PBE predicts that Fe2PtNi (P2/m, no. 10) (uniaxial strain ∥ [010]: +3%) has a calculated VBM–CBM gap of 0.00 eV.

HSE06@PBE gives SrGeO3 (R32, no. 155) (at 10 gigapascals) a calculated VBM–CBM gap of 3.23 eV. As measured, SrGeO3 (cubic perovskite, Pm-3m) at ambient pressure has a band gap of 2.7 eV.

LAK gives ordered KTa0.5Nb0.5O3 (R3m, no. 160) (biaxially strained by -4.5% in the (11-20) plane, cell otherwise fixed) a calculated VBM–CBM gap of 2.66 eV. In the lab, unstrained KTa0.5Nb0.5O3 (alloy) shows a band gap of 3.6 eV.

HSE06@PBE gives HfSi2O6 (C222, no. 21) a calculated VBM–CBM gap of 6.76 eV.

LDA gives BiLaO3 (R3c, no. 161) a calculated VBM–CBM gap of 3.08 eV.

r²SCAN predicts that Ta3WC4 (C2/m, no. 12) (C2/m atomic arrangement with 46% mixed pairs) has a calculated VBM–CBM gap of 0.00 eV.

BLYP gives YBiCr2O6 (R3) (+1.2% biaxial strain in the (0001) plane) a calculated VBM–CBM gap of 1.06 eV.

r²SCAN gives NaGaTe2 (I4/mcm) (at 1 GPa) a calculated VBM–CBM gap of 0.48 eV.

revPBE predicts that tetragonal LaOCl has a calculated VBM–CBM gap of 4.03 eV.

r²SCAN+rVV10 predicts that HfTi3O8 (P2/m) (-1% biaxial strain in the (100) plane) has a calculated VBM–CBM gap of 2.45 eV.

PBEsol predicts that RuNiSi4 (P4/mmm) (+1.5% biaxial strain in the (110) plane) has a calculated VBM–CBM gap of 0.00 eV.

LDA gives NbWTi2O8 (Immm, no. 71) (uniaxial strain ∥ [100]: +3%) a calculated VBM–CBM gap of 0.00 eV.

GLLB-SC gives ordered AlP0.25Sb0.75 (P-4m2, no. 115) (under +3% shear between [001] and [110]) a calculated VBM–CBM gap of 1.49 eV.

HSE06 gives TaVO5 (P2/m, no. 10) (at 10 gigapascals) a calculated VBM–CBM gap of 1.64 eV.

GW (G0W0@PBE) gives tetragonal PbTiO3 (P4mm) (remark: doubtful: the step to a band edge, which was taken from another method's bands, may not hold here) a calculated VBM–CBM gap of 3.79 eV.

PBE+D3(BJ) predicts that 1T-HfS2 (P-3m1) (-2% uniaxial strain along [1-100]) has a calculated VBM–CBM gap of 0.77 eV. As measured, unstrained HfS2 (P-3m1) has a band gap of 1.96 eV (indirect).

r²SCAN+D3(BJ)-ATM gives SnSSe (P2/m, no. 10) (+3% [001] uniaxial strain, lateral dimensions fixed) a calculated VBM–CBM gap of 0.98 eV. Experimentally, SnSSe (alloy, P-3m1) has a band gap of 1.59 eV (nanostructure, diffuse reflectance).

PBEsol predicts that ordered YRe2Si0.5Ge0.5C (Amm2, no. 38) (biaxially strained by +1.6% in the (001) plane, cell otherwise fixed) has a calculated VBM–CBM gap of 0.00 eV.

LDA predicts that ordered In0.5Ga0.5P0.75As0.25 (Pmm2, no. 25) (uniaxial strain ∥ [100]: -1%) has a calculated VBM–CBM gap of 0.46 eV.

r²SCAN gives cubic GeTe (Fm-3m) a calculated VBM–CBM gap of 0.19 eV. Experiment gives GeTe (amorphous) an optical gap of 0.52 eV (298 K, photon energy where absorption coefficient is 100 cm-1).

HSE06@PBE predicts that ordered Hf0.25Zr0.75O2 (P-4m2, no. 115) (uniaxial strain ∥ [110]: +1.6%) has a calculated VBM–CBM gap of 6.03 eV.

PBE0 gives Bi2Ti2O7 (Fd-3m) a calculated VBM–CBM gap of 4.61 eV. As measured, it has a band gap of 2.8 eV (pyrochlore, approximate).

PBEsol gives NaBaF3 (Pm-3m, no. 221) a calculated VBM–CBM gap of 6.06 eV.

WC predicts that TaWS2Se2 (P3m1, no. 156) ((0001) biaxial strain, ε = -3%) has a calculated VBM–CBM gap of 0.00 eV.

PBE predicts that NbVO5 (Cc) (+3% uniaxial strain along [001]) has a calculated VBM–CBM gap of 1.99 eV.

r²SCAN gives NaCd (Pmmn, no. 59) (uniaxial strain ∥ [100]: -2.4%) a calculated VBM–CBM gap of 0.00 eV.

LDA predicts that MgCd2CuO4 (P3m1, no. 156) has a calculated VBM–CBM gap of 0.00 eV.

PBEsol predicts that an isolated sheet of TaMoS4 (uniaxially strained in-plane by -0.5%, normal to a shortest lattice vector) has a calculated VBM–CBM gap of 0.00 eV.

LAK gives ordered Ge0.5Si0.5O2 (P21, no. 4) a calculated VBM–CBM gap of 4.70 eV.

r²SCAN predicts that Mg2AuCu3 (R-3m, no. 166) ((0001) biaxial strain, ε = +1.5%) has a calculated VBM–CBM gap of 0.00 eV.

r²SCAN gives SiO2 (P42/mnm, no. 136) (lattice fixed to that of GeO2) a calculated VBM–CBM gap of 2.96 eV. As measured, unstrained SiO2 (phase not stated) has a band gap of 9.0 eV (indirect).

HSE06@PBE gives YAlO3 (R-3c) (-3.6% uniaxial strain along [0001]) a calculated VBM–CBM gap of 6.81 eV.